Computed values

Calculations on MgZr2N2Cl4 (space group No. 164) with HSE06 yield a theoretical smallest direct gap of 3.17 eV.

Calculations on ScTiFe2 (space group No. 225) with r2SCAN yield a ΔEf of -0.01 eV/atom.

Calculations on GdReO4I2 (space group C2221) with r2SCAN yield a ρ of 5.61 g/cm^3, a decomposition energy ΔEd (compound minus competing phases) of 21 meV atom⁻¹ and a cohesion energy of 5.15 eV/atom.

Calculations on Zn2BeMoN4 (space group Pna21) with r²SCAN+rVV10 yield a cell volume per atom of 10.8 Å³/atom.

With PBE, we obtain for LaCo4Si4 (space group No. 87) a ρ of 6.24 g/cm^3, a cohesion energy of 5.33 eV/atom and a total density of states (TDOS) at EF of 0.57 per eV per atom.

With r²SCAN+U, we obtain for MnHfO3 (space group No. 148) a ΔEf of -3.10 eV/atom.

Calculations on CsRbMgPb (space group No. 129) (no spin) with r2SCAN yield a cell volume per atom of 52.6 Å³/atom.

Measurements on Mn2VAl (Fm-3m) find an ordered moment of 1.5 μB (L21, for Mn, 298 K, neutron powder diffraction) and a saturation moment per atom of 0.485 μB (full Heusler, 5 K, magnetisation). With r2SCAN, we obtain for Mn2VAl (space group No. 225) a maximum on-site magnetic moment of 3.29 μB, a spontaneous magnetization of 0.88 T and a modulus of the electron spin polarization P(EF) of 12 %.